Calculated properties

r2SCAN gives Rb2Sb4O11 [C2/m] a rigidity modulus of 43 GPa and an elastic modulus of 109 GPa.
r2SCAN gives a (010)-oriented surface of orthorhombic SrHfO3 [Pnma] a surface energy γ of 1.45 J/m2.
r2SCAN predicts that MoFeP [P4/nmm] has a ρ of 8.30 g cm⁻³, a signed distance to the hull of all other phases (positive above) of 114 meV atom⁻¹, an energy of cohesion of 4.92 eV/atom and a density of states at the Fermi energy of 0.43 per eV per atom.
r2SCAN predicts that a (331)-oriented surface of FeIr2Be [Fm-3m] has a surface energy γ of 2.95 J/m2.
r2SCAN predicts that BaSr3Te2Se2 [R-3m] has a rigidity modulus of 24 GPa and an elastic modulus of 59 GPa.
r2SCAN+D4 gives a (0001)-oriented surface of SbS [P-3m1] a surface energy γ of 0.12 J/m2.
r2SCAN gives LaCrO3 [Pnma] a rigidity modulus of 98 GPa and an elastic modulus of 250 GPa.
r2SCAN gives PbBe4TiO7 [P6_3mc] an E_form of -2.79 eV/atom.
r2SCAN, without spin-orbit coupling, over all directions predicts that wurtz-kesterite Ag2ZnSiS4 has an electron band mass of 0.24 m_0.
r2SCAN gives RhZr2Te6 [P-3m1] a rigidity modulus of 15 GPa and an elastic modulus of 38 GPa.
r2SCAN gives a (11-20)-oriented surface of LuAgS2 [P3m1] a surface energy γ of 0.69 J/m2.
r2SCAN predicts that LiLaO2 [P2_1/c] has a ρ of 5.64 g cm⁻³, a signed distance to the hull of all other phases (positive above) of 10 meV atom⁻¹ and an energy of cohesion of 5.83 eV/atom.
r2SCAN predicts that W7TcSi2 [Pmma] has a compression modulus of 296 GPa.
r2SCAN+rVV10 predicts that Al3SbTe2Se [Pca2_1] has a volume of 30.1 Å^3/atom.
r2SCAN gives Ti5PtZn2 [P-4m2] a rigidity modulus of 65 GPa and an elastic modulus of 168 GPa.
r2SCAN predicts that a (112)-oriented surface of LuScTi4Ni8Pd10 [P4mm] (spin-unpolarized) has a surface energy γ of 2.12 J/m2.
r2SCAN predicts that TlHgGe2O7 [Imma] has a volume of 11.2 Å^3/atom.
r2SCAN predicts that a (112)-oriented surface of BeZnSn2As4 [I-4] (remark: may be polar) has a surface energy γ of 0.82 J/m2.
r2SCAN+rVV10 predicts that AlB2 [P6/mmm] has a volume of 8.4 Å^3/atom.
r2SCAN+rVV10 gives a (011)-oriented surface of InGa3Se5 [I2_12_12_1] a surface energy γ of 0.36 J/m2.
r2SCAN+rVV10 gives KTaN2 [P4/nmm] a computed minimum direct band gap of 0.42 eV. When KTaN2 (Pbca) is measured, the band gap is 2.5 eV (powder, diffuse reflectance).
r2SCAN predicts that the (310) surface of LiRh2O4 [Fd-3m] has a surface energy γ of 1.54 J/m2.
r2SCAN predicts that HfSn2O6 [Pmmm] has a volume of 12.3 Å^3/atom.
r2SCAN+U gives MgW4O12 [P1] a ρ of 7.63 g cm⁻³ and a signed distance to the hull of all other phases (positive above) of 79 meV atom⁻¹.
r2SCAN gives Cs8Mg32Sb3As21 [P4/mmm] an E_form of -0.79 eV/atom.
r2SCAN gives GdNi3Co4O12 [Im-3] a volume of 8.9 Å^3/atom.
r2SCAN+rVV10 gives K3SbSe3 [P2_13] a net spin moment of 0.00 μB/atom.
r2SCAN gives NiGeSi3B28As30 [Cm] a net spin moment of 0.00 μB/atom.
r2SCAN gives Hf3NbCo8 [R3m] a net spin moment of 0.77 μB/atom.
r2SCAN+rVV10 gives RbSiF5 [R3m] a ρ of 2.79 g cm⁻³ and an energy of cohesion of 4.84 eV/atom.
r2SCAN gives NaZr6Ti3Nb6N12S6 [P-62m] a volume of 13.9 Å^3/atom.
r2SCAN predicts that CuBe3Zn2 [R-3m] has a ρ of 5.88 g cm⁻³, a signed distance to the hull of all other phases (positive above) of 23 meV atom⁻¹, an energy of cohesion of 3.10 eV/atom and a density of states at the Fermi energy of 0.17 per eV per atom.